DFT results

Within Boltzmann equation in r2SCAN+rVV10, Ag3CuSi2Te6 in P1 is found to have a coherence fraction κ<sub>C</sub>/(κ<sub>P</sub> + κ<sub>C</sub>) at room temperature from r2SCAN BTE calculations of 21.75 %, a ratio of largest to smallest principal lattice thermal conductivity at room temperature from the phonon Boltzmann equation at the r²SCAN level of 1.25, a minimum principal component of κ<sub>ph</sub>(300 K) from the BTE at the r²SCAN level of 0.48 W/(m·K), an average phonon broadening relative to mode frequency at room temperature from the BTE with the r2SCAN functional of 5.71 % and an average κ<sub>L</sub> at room temperature (BTE, r2SCAN) of 0.55 W/(m·K). Within Boltzmann equation in r2SCAN, CsGaP2 in P21/c is found to have a coherence fraction κ<sub>C</sub>/(κ<sub>P</sub> + κ<sub>C</sub>) at room temperature from r2SCAN BTE calculations of 3.64 %, a ratio of largest to smallest principal lattice thermal conductivity at room temperature from the phonon Boltzmann equation at the r²SCAN level of 3.84, a minimum principal component of κ<sub>ph</sub>(300 K) from the BTE at the r²SCAN level of 0.68 W/(m·K), an average phonon broadening relative to mode frequency at room temperature from the BTE with the r2SCAN functional of 1.36 % and an average κ<sub>L</sub> at room temperature (BTE, r2SCAN) of 1.89 W/(m·K). GaBeNS in Pca2<sub>1</sub>, orthorhombic was studied in Boltzmann equation in r2SCAN, where its coherence fraction κ<sub>C</sub>/(κ<sub>P</sub> + κ<sub>C</sub>) at room temperature from r2SCAN BTE calculations equals 0.29 %, its ratio of largest to smallest principal lattice thermal conductivity at room temperature from the phonon Boltzmann equation at the r²SCAN level equals 1.65, its minimum principal component of κ<sub>ph</sub>(300 K) from the BTE at the r²SCAN level equals 33.74 W/(m·K), its average phonon broadening relative to mode frequency at room temperature from the BTE with the r2SCAN functional equals 0.33 %, its average κ<sub>L</sub> at room temperature (BTE, r2SCAN) equals 45.09 W/(m·K) and its average lattice thermal conductivity at room temperature for a grain size of 20 nm (r2SCAN) equals 6.91 W/(m·K). Within Boltzmann equation in r2SCAN+rVV10, ordered Sn<sub>0.5</sub>Ge<sub>0.5</sub>Te in R3m, rhombohedral is found to have a coherence fraction κ<sub>C</sub>/(κ<sub>P</sub> + κ<sub>C</sub>) at room temperature from r2SCAN BTE calculations of 1.00 %, a ratio of largest to smallest principal lattice thermal conductivity at room temperature from the phonon Boltzmann equation at the r²SCAN level of 7.40, a minimum principal component of κ<sub>ph</sub>(300 K) from the BTE at the r²SCAN level of 0.62 W/(m·K), an average phonon broadening relative to mode frequency at room temperature from the BTE with the r2SCAN functional of 1.60 % and an average κ<sub>L</sub> at room temperature (BTE, r2SCAN) of 3.28 W/(m·K). SnGe<sub>2</sub>Te<sub>3</sub> in P3m1, trigonal was studied in Boltzmann equation in r2SCAN+rVV10, where its coherence fraction κ<sub>C</sub>/(κ<sub>P</sub> + κ<sub>C</sub>) at room temperature from r2SCAN BTE calculations equals 6.00 % and its average phonon broadening relative to mode frequency at room temperature from the BTE with the r2SCAN functional equals 2.60 %. Within Boltzmann equation in r2SCAN, Ruddlesden–Popper Zr<sub>2</sub>Ba<sub>3</sub>O<sub>7</sub> is found to have a coherence fraction κ<sub>C</sub>/(κ<sub>P</sub> + κ<sub>C</sub>) at room temperature from r2SCAN BTE calculations of 14.00 %, a ratio of largest to smallest principal lattice thermal conductivity at room temperature from the phonon Boltzmann equation at the r²SCAN level of 1.89, a minimum principal component of κ<sub>ph</sub>(300 K) from the BTE at the r²SCAN level of 1.97 W/(m·K), an average phonon broadening relative to mode frequency at room temperature from the BTE with the r2SCAN functional of 4.40 % and a r²SCAN-calculated mean κ<sub>ph</sub> at room temperature of 3.1 W/(m·K). Within Boltzmann equation in r2SCAN+rVV10, MgSi2P2Cl2 in R-3m is found to have a coherence fraction κ<sub>C</sub>/(κ<sub>P</sub> + κ<sub>C</sub>) at room temperature from r2SCAN BTE calculations of 1.00 %, a mean relative phonon linewidth at room temperature (dispersion-corrected r2SCAN) of 1.1 % and an average κ<sub>L</sub> at room temperature (BTE, r2SCAN) of 28.19 W/(m·K). Measurements on GeO2 (P42/mnm) find a thermal conductivity of 52.9 W/(m K) (film, 1100 nm, along c, 300 K, time-domain thermoreflectance). Within Boltzmann equation in r2SCAN, alpha-quartz GeO2 in P3121 is found to have a coherence fraction κ<sub>C</sub>/(κ<sub>P</sub> + κ<sub>C</sub>) at room temperature from r2SCAN BTE calculations of 4.00 %, a ratio of largest to smallest principal lattice thermal conductivity at room temperature from the phonon Boltzmann equation at the r²SCAN level of 2.16, a minimum principal component of κ<sub>ph</sub>(300 K) from the BTE at the r²SCAN level of 4.91 W/(m·K), a r2SCAN average phonon linewidth-to-frequency ratio at room temperature of 1.6 % and a r²SCAN-calculated mean κ<sub>ph</sub> at room temperature of 6.81 W/(m·K). VMg<sub>3</sub>S<sub>4</sub> in R-3m, rhombohedral was studied in Boltzmann equation in r2SCAN+rVV10, where its coherence fraction κ<sub>C</sub>/(κ<sub>P</sub> + κ<sub>C</sub>) at room temperature from r2SCAN BTE calculations equals 4.00 % and its average phonon broadening relative to mode frequency at room temperature from the BTE with the r2SCAN functional equals 1.10 %. B3 beryllium sulphide was studied in Boltzmann equation in r2SCAN, where its coherence fraction κ<sub>C</sub>/(κ<sub>P</sub> + κ<sub>C</sub>) at room temperature from r2SCAN BTE calculations equals 0.50 %, its ratio of largest to smallest principal lattice thermal conductivity at room temperature from the phonon Boltzmann equation at the r²SCAN level equals 1.00, its minimum principal component of κ<sub>ph</sub>(300 K) from the BTE at the r²SCAN level equals 149.90 W/(m·K), its average phonon broadening relative to mode frequency at room temperature from the BTE with the r2SCAN functional equals 0.31 %, its average κ<sub>L</sub> at room temperature (BTE, r2SCAN) equals 149.90 W/(m·K) and its average lattice thermal conductivity at room temperature for a grain size of 20 nm (r2SCAN) equals 21.4 W/(m·K). Ga<sub>2</sub>InN<sub>3</sub> in Cc, monoclinic was studied in Boltzmann equation in r2SCAN+rVV10, where its coherence fraction κ<sub>C</sub>/(κ<sub>P</sub> + κ<sub>C</sub>) at room temperature from r2SCAN BTE calculations equals 0.19 %, its ratio of largest to smallest principal lattice thermal conductivity at room temperature from the phonon Boltzmann equation at the r²SCAN level equals 1.20, its minimum principal component of κ<sub>ph</sub>(300 K) from the BTE at the r²SCAN level equals 60.95 W/(m·K), its average phonon broadening relative to mode frequency at room temperature from the BTE with the r2SCAN functional equals 0.23 % and its average κ<sub>lat</sub> (r2SCAN+vdW, 300 K) equals 66.0 W/(m·K). Within Boltzmann equation in r2SCAN, hexagonal perovskite Nb<sub>4</sub>Ba<sub>5</sub>O<sub>15</sub> is found to have a coherence fraction κ<sub>C</sub>/(κ<sub>P</sub> + κ<sub>C</sub>) at room temperature from r2SCAN BTE calculations of 19.65 %, a r2SCAN anisotropy ratio (max/min) of the lattice thermal conductivity κ<sub>L</sub> at room temperature of 1.4, a r2SCAN phonon thermal conductivity κ<sub>ph</sub> in the direction of poorest heat conduction at room temperature of 2.04 W/(m·K), a r2SCAN average phonon linewidth-to-frequency ratio at room temperature of 2.8 % and an average κ<sub>L</sub> at room temperature (BTE, r2SCAN) of 2.63 W/(m·K). Within Boltzmann equation in r2SCAN, Ga<sub>3</sub>La<sub>2</sub>KGe<sub>5</sub>As<sub>4</sub>O<sub>2</sub> in P2/m, monoclinic is found to have a coherence fraction κ<sub>C</sub>/(κ<sub>P</sub> + κ<sub>C</sub>) at room temperature from r2SCAN BTE calculations of 4.63 %, a r2SCAN anisotropy ratio (max/min) of the lattice thermal conductivity κ<sub>L</sub> at room temperature of 4.4, a r2SCAN phonon thermal conductivity κ<sub>ph</sub> in the direction of poorest heat conduction at room temperature of 2.03 W/(m·K), a r2SCAN average phonon linewidth-to-frequency ratio at room temperature of 1.0 % and an average κ<sub>L</sub> at room temperature (BTE, r2SCAN) of 6.37 W/(m·K). MoLiO<sub>2</sub> in F-43m, cubic was studied in Boltzmann equation in r2SCAN, where its coherence fraction κ<sub>C</sub>/(κ<sub>P</sub> + κ<sub>C</sub>) at room temperature from r2SCAN BTE calculations equals 2.96 %, its ratio of largest to smallest principal lattice thermal conductivity at room temperature from the phonon Boltzmann equation at the r²SCAN level equals 1.00, its minimum principal component of κ<sub>ph</sub>(300 K) from the BTE at the r²SCAN level equals 12.73 W/(m·K), its average phonon broadening relative to mode frequency at room temperature from the BTE with the r2SCAN functional equals 1.89 % and its average κ<sub>L</sub> at room temperature (BTE, r2SCAN) equals 12.73 W/(m·K). Measurements on ZnSnP2 (I-42d) find a thermal conductivity of 4.2 W/(m K) (polycrystal, 300 K, flash thermal diffusivity). Within Boltzmann equation in r2SCAN, chalcopyrite ZnSnP2 in I-42d is found to have a coherence fraction κ<sub>C</sub>/(κ<sub>P</sub> + κ<sub>C</sub>) at room temperature from r2SCAN BTE calculations of 0.00 %, a ratio of largest to smallest principal lattice thermal conductivity at room temperature from the phonon Boltzmann equation at the r²SCAN level of 1.02, a minimum principal component of κ<sub>ph</sub>(300 K) from the BTE at the r²SCAN level of 37.85 W/(m·K), an average phonon broadening relative to mode frequency at room temperature from the BTE with the r2SCAN functional of 0.40 % and a r²SCAN-calculated mean κ<sub>ph</sub> at room temperature of 38.13 W/(m·K). Within Boltzmann equation in r2SCAN, ordered Ge<sub>0.5</sub>Si<sub>0.5</sub> in P2<sub>1</sub>, monoclinic is found to have a coherence fraction κ<sub>C</sub>/(κ<sub>P</sub> + κ<sub>C</sub>) at room temperature from r2SCAN BTE calculations of 0.48 %, a ratio of largest to smallest principal lattice thermal conductivity at room temperature from the phonon Boltzmann equation at the r²SCAN level of 1.13, a minimum principal component of κ<sub>ph</sub>(300 K) from the BTE at the r²SCAN level of 30.79 W/(m·K), an average phonon broadening relative to mode frequency at room temperature from the BTE with the r2SCAN functional of 0.34 % and a r²SCAN-calculated mean κ<sub>ph</sub> at room temperature of 32.9 W/(m·K). SnGeSeS in P2<sub>1</sub>/m, monoclinic was studied in Boltzmann equation in r2SCAN+rVV10, where its coherence fraction κ<sub>C</sub>/(κ<sub>P</sub> + κ<sub>C</sub>) at room temperature from r2SCAN BTE calculations equals 2.75 %, its ratio of largest to smallest principal lattice thermal conductivity at room temperature from the phonon Boltzmann equation at the r²SCAN level equals 5.75, its minimum principal component of κ<sub>ph</sub>(300 K) from the BTE at the r²SCAN level equals 1.02 W/(m·K), its average phonon broadening relative to mode frequency at room temperature from the BTE with the r2SCAN functional equals 1.46 % and its average κ<sub>L</sub> at room temperature (BTE, r2SCAN) equals 3.01 W/(m·K). In experiments on InAs (F-43m), the thermal conductivity is 0.26 W/(cm K), or 26 W/(m K) (zincblende). indium(III) arsenide (InAs) was studied in Boltzmann equation in r2SCAN+rVV10, where its coherence fraction κ<sub>C</sub>/(κ<sub>P</sub> + κ<sub>C</sub>) at room temperature from r2SCAN BTE calculations equals 0.85 %, its ratio of largest to smallest principal lattice thermal conductivity at room temperature from the phonon Boltzmann equation at the r²SCAN level equals 1.00, its minimum principal component of κ<sub>ph</sub>(300 K) from the BTE at the r²SCAN level equals 26.81 W/(m·K), its average phonon broadening relative to mode frequency at room temperature from the BTE with the r2SCAN functional equals 0.96 % and its average κ<sub>lat</sub> (r2SCAN+vdW, 300 K) equals 26.81 W/(m·K). Within Boltzmann equation in r2SCAN+rVV10, CeBa<sub>3</sub>Se<sub>7</sub> in Imm2, orthorhombic is found to have a coherence fraction κ<sub>C</sub>/(κ<sub>P</sub> + κ<sub>C</sub>) at room temperature from r2SCAN BTE calculations of 9.55 %, a ratio of largest to smallest principal lattice thermal conductivity at room temperature from the phonon Boltzmann equation at the r²SCAN level of 1.46, a minimum principal component of κ<sub>ph</sub>(300 K) from the BTE at the r²SCAN level of 1.13 W/(m·K), an average phonon broadening relative to mode frequency at room temperature from the BTE with the r2SCAN functional of 1.91 % and an average κ<sub>L</sub> at room temperature (BTE, r2SCAN) of 1.36 W/(m·K). Within Boltzmann equation in r2SCAN+rVV10, Mg2HgZnSe4 in I-42m is found to have a coherence fraction κ<sub>C</sub>/(κ<sub>P</sub> + κ<sub>C</sub>) at room temperature from r2SCAN BTE calculations of 4.13 %, a ratio of largest to smallest principal lattice thermal conductivity at room temperature from the phonon Boltzmann equation at the r²SCAN level of 1.20, a minimum principal component of κ<sub>ph</sub>(300 K) from the BTE at the r²SCAN level of 2.08 W/(m·K), an average phonon broadening relative to mode frequency at room temperature from the BTE with the r2SCAN functional of 2.07 % and an average κ<sub>lat</sub> (r2SCAN+vdW, 300 K) of 2.4 W/(m·K). NbSiO4 in I41/amd was studied in Boltzmann equation in r2SCAN, where its coherence fraction κ<sub>C</sub>/(κ<sub>P</sub> + κ<sub>C</sub>) at room temperature from r2SCAN BTE calculations equals 2.00 % and its r2SCAN average phonon linewidth-to-frequency ratio at room temperature equals 1.1 %. Cd<sub>3</sub>O<sub>2</sub>S in Cc, monoclinic was studied in Boltzmann equation in r2SCAN, where its coherence fraction κ<sub>C</sub>/(κ<sub>P</sub> + κ<sub>C</sub>) at room temperature from r2SCAN BTE calculations equals 4.08 %, its ratio of largest to smallest principal lattice thermal conductivity at room temperature from the phonon Boltzmann equation at the r²SCAN level equals 1.15, its minimum principal component of κ<sub>ph</sub>(300 K) from the BTE at the r²SCAN level equals 3.50 W/(m·K), its average phonon broadening relative to mode frequency at room temperature from the BTE with the r2SCAN functional equals 1.57 %, its average κ<sub>L</sub> at room temperature (BTE, r2SCAN) equals 3.81 W/(m·K) and its average lattice thermal conductivity at room temperature for a grain size of 50 nm (r2SCAN) equals 2.3 W/(m·K). Within Boltzmann equation in r2SCAN, Co<sub>4</sub>W<sub>2</sub>Ti<sub>2</sub>CaNaGeAs<sub>5</sub> in Pm, monoclinic is found to have a coherence fraction κ<sub>C</sub>/(κ<sub>P</sub> + κ<sub>C</sub>) at room temperature from r2SCAN BTE calculations of 2.65 %, a r2SCAN anisotropy ratio (max/min) of the lattice thermal conductivity κ<sub>L</sub> at room temperature of 4.7, a r2SCAN phonon thermal conductivity κ<sub>ph</sub> in the direction of poorest heat conduction at room temperature of 2.33 W/(m·K), a r2SCAN average phonon linewidth-to-frequency ratio at room temperature of 0.7 % and an average κ<sub>L</sub> at room temperature (BTE, r2SCAN) of 7.84 W/(m·K). Measurements on GaAs0.5P0.5 (alloy, F-43m) find a thermal conductivity of 0.14 W/(cm K) (polycrystal, 273 K, Te-, Se- or Si-doped, n = 2-4e18 cm-3). CuPt-ordered GaAs<sub>0.5</sub>P<sub>0.5</sub> was studied in Boltzmann equation in r2SCAN, where its coherence fraction κ<sub>C</sub>/(κ<sub>P</sub> + κ<sub>C</sub>) at room temperature from r2SCAN BTE calculations equals 0.23 %, its ratio of largest to smallest principal lattice thermal conductivity at room temperature from the phonon Boltzmann equation at the r²SCAN level equals 1.10, its minimum principal component of κ<sub>ph</sub>(300 K) from the BTE at the r²SCAN level equals 39.32 W/(m·K), its average phonon broadening relative to mode frequency at room temperature from the BTE with the r2SCAN functional equals 0.56 % and its average κ<sub>L</sub> at room temperature (BTE, r2SCAN) equals 42.07 W/(m·K). Within Boltzmann equation in r2SCAN, NiKF<sub>5</sub> in P2<sub>1</sub>, monoclinic is found to have a coherence fraction κ<sub>C</sub>/(κ<sub>P</sub> + κ<sub>C</sub>) at room temperature from r2SCAN BTE calculations of 19.00 %, a ratio of largest to smallest principal lattice thermal conductivity at room temperature from the phonon Boltzmann equation at the r²SCAN level of 1.94, a minimum principal component of κ<sub>ph</sub>(300 K) from the BTE at the r²SCAN level of 0.72 W/(m·K), an average phonon broadening relative to mode frequency at room temperature from the BTE with the r2SCAN functional of 3.80 % and a r²SCAN-calculated mean κ<sub>ph</sub> at room temperature of 1.04 W/(m·K). When In2Se3 (α) is measured, the thermal conductivity is 1.05 W/(m K) (300 K). Within Boltzmann equation in r2SCAN+rVV10, γ-In2Se3 in P61 is found to have a coherence fraction κ<sub>C</sub>/(κ<sub>P</sub> + κ<sub>C</sub>) at room temperature from r2SCAN BTE calculations of 12.08 %, a ratio of largest to smallest principal lattice thermal conductivity at room temperature from the phonon Boltzmann equation at the r²SCAN level of 1.02, a minimum principal component of κ<sub>ph</sub>(300 K) from the BTE at the r²SCAN level of 1.26 W/(m·K), an average phonon broadening relative to mode frequency at room temperature from the BTE with the r2SCAN functional of 3.01 % and an average κ<sub>L</sub> at room temperature (BTE, r2SCAN) of 1.27 W/(m·K). Within Boltzmann equation in r2SCAN, scandium sesquisulfide (Sc<sub>2</sub>S<sub>3</sub>) in Fddd, orthorhombic is found to have a coherence fraction κ<sub>C</sub>/(κ<sub>P</sub> + κ<sub>C</sub>) at room temperature from r2SCAN BTE calculations of 7.16 %, a ratio of largest to smallest principal lattice thermal conductivity at room temperature from the phonon Boltzmann equation at the r²SCAN level of 1.07, a minimum principal component of κ<sub>ph</sub>(300 K) from the BTE at the r²SCAN level of 4.96 W/(m·K), an average phonon broadening relative to mode frequency at room temperature from the BTE with the r2SCAN functional of 1.23 % and an average κ<sub>L</sub> at room temperature (BTE, r2SCAN) of 5.15 W/(m·K). Within Boltzmann equation in r2SCAN+rVV10, praseodymium oxysulphide (Pr<sub>2</sub>O<sub>2</sub>S) in P6<sub>3</sub>/mmc, hexagonal is found to have a coherence fraction κ<sub>C</sub>/(κ<sub>P</sub> + κ<sub>C</sub>) at room temperature from r2SCAN BTE calculations of 1.00 %, a ratio of largest to smallest principal lattice thermal conductivity at room temperature from the phonon Boltzmann equation at the r²SCAN level of 1.52, a minimum principal component of κ<sub>ph</sub>(300 K) from the BTE at the r²SCAN level of 10.99 W/(m·K), an average phonon broadening relative to mode frequency at room temperature from the BTE with the r2SCAN functional of 1.00 % and an average κ<sub>lat</sub> (r2SCAN+vdW, 300 K) of 14.8 W/(m·K). Within Boltzmann equation in r2SCAN, ThRu4As10P2 in Imm2 is found to have a coherence fraction κ<sub>C</sub>/(κ<sub>P</sub> + κ<sub>C</sub>) at room temperature from r2SCAN BTE calculations of 3.66 %, a ratio of largest to smallest principal lattice thermal conductivity at room temperature from the phonon Boltzmann equation at the r²SCAN level of 1.21, a minimum principal component of κ<sub>ph</sub>(300 K) from the BTE at the r²SCAN level of 4.40 W/(m·K), a r2SCAN average phonon linewidth-to-frequency ratio at room temperature of 0.7 % and a r²SCAN-calculated mean κ<sub>ph</sub> at room temperature of 4.8 W/(m·K). Ba<sub>2</sub>Ge<sub>4</sub>Te<sub>3</sub>Se<sub>7</sub> in Cc, monoclinic was studied in Boltzmann equation in r2SCAN+rVV10, where its coherence fraction κ<sub>C</sub>/(κ<sub>P</sub> + κ<sub>C</sub>) at room temperature from r2SCAN BTE calculations equals 50.49 %, its ratio of largest to smallest principal lattice thermal conductivity at room temperature from the phonon Boltzmann equation at the r²SCAN level equals 1.10, its minimum principal component of κ<sub>ph</sub>(300 K) from the BTE at the r²SCAN level equals 0.25 W/(m·K), its average phonon broadening relative to mode frequency at room temperature from the BTE with the r2SCAN functional equals 4.43 % and its average κ<sub>lat</sub> (r2SCAN+vdW, 300 K) equals 0.27 W/(m·K). Zr<sub>3</sub>Ba<sub>4</sub>O<sub>10</sub> in I4/mmm, tetragonal was studied in Boltzmann equation in r2SCAN, where its coherence fraction κ<sub>C</sub>/(κ<sub>P</sub> + κ<sub>C</sub>) at room temperature from r2SCAN BTE calculations equals 18.35 %, its ratio of largest to smallest principal lattice thermal conductivity at room temperature from the phonon Boltzmann equation at the r²SCAN level equals 1.70, its r2SCAN phonon thermal conductivity κ<sub>ph</sub> in the direction of poorest heat conduction at room temperature equals 2.10 W/(m·K), its average phonon broadening relative to mode frequency at room temperature from the BTE with the r2SCAN functional equals 4.94 % and its average κ<sub>L</sub> at room temperature (BTE, r2SCAN) equals 3.05 W/(m·K). high-temperature WLa<sub>2</sub>O<sub>6</sub> was studied in Boltzmann equation in r2SCAN, where its coherence fraction κ<sub>C</sub>/(κ<sub>P</sub> + κ<sub>C</sub>) at room temperature from r2SCAN BTE calculations equals 34.56 % and its average phonon broadening relative to mode frequency at room temperature from the BTE with the r2SCAN functional equals 3.73 %.